DFT results

- orthorhombic ordered LiBr₀.₅Cl₀.₅ in No. 74: PET-MAD-S 1.6+D3(BJ) (machine-learned potential) energy relative to the P4/mmm order -3.448 meV/atom
- VSeTe, sheet: PW91 (remark: doubtful) ionization energy 5.31 eV
- tetragonal ZnCdCs₆Cl₁₀ in No. 121: DFT (PBEsol) mean electron mass 0.53 m_e
- rhombohedral ordered Mg₀.₅Zn₀.₅O in No. 166: DFT (PBEsol) calculated band gap 2.25 eV; vs experiment: Mg0.5Zn0.5O (alloy, P63mc): band gap = 4.5 eV (film)
- tetragonal Hf₂CN in No. 123, -1.6% biaxial strain parallel to (001): DFT (PBE) volume 11.9 Å³/atom
- monoclinic ordered PdGe₀.₅Si₀.₅ in No. 4, +1.6% equibiaxial strain in (001), other strain components zero: DFT (PBEsol) calculated band gap 0.00 eV
- monoclinic ordered Ta₀.₂₅Nb₀.₇₅S₂ in No. 10, +2% biaxial strain parallel to (001): PBE+D3(BJ) lattice constant a 5.869 Å, lattice constant b 3.392 Å, lattice constant c 11.95 Å, density 5.070 g/cm³, mean distance to the nearest neighbour 2.475 Å, shortest distance from S to its first shell of neighbours 2.469 Å
- tetragonal ordered Hf₀.₅Ti₀.₅S₂ in No. 119, +0.5% biaxial strain parallel to (100): DFT (r2SCAN) energy relative to the unstrained cell 0.318 meV/atom, mean in-plane stress, positive in tension 0.644 GPa